{"formula": "WMoS3Se", "case": "sheet", "xc": "HSE06", "remark": "doubtful", "electron affinity [eV]": 4.09}
{"formula": "calcium magnesium silicide (CaMgSi)", "sg": "Pnma", "case": "+2.4% uniaxial strain along [001]", "experiment": "unstrained CaMgSi (Pnma): band gap 0.26 eV (photoemission)", "xc": "HSE06", "remark": "doubtful: the step to a band edge, which was taken from another method's bands, may not hold here", "calculated bandgap energy [eV]": 0.30}
{"formula": "intermetallic AlCu", "sg": "P-6m2", "case": "+2% uniaxial strain along [1-100], other dimensions held", "xc": "PET-MAD-S 1.6 (machine-learned potential)", "strain energy per atom [meV per atom]": 2.574, "longitudinal stress in uniaxial tension (+) or compression (−) [GPa]": 3.090}
{"formula": "potassium iron chromium oxide (KFeCr2O8)", "sg": "C2/m", "case": "+2% biaxial strain in the (001) plane, other dimensions held", "xc": "PBE", "magnetization M [μB per atom]": 0.42}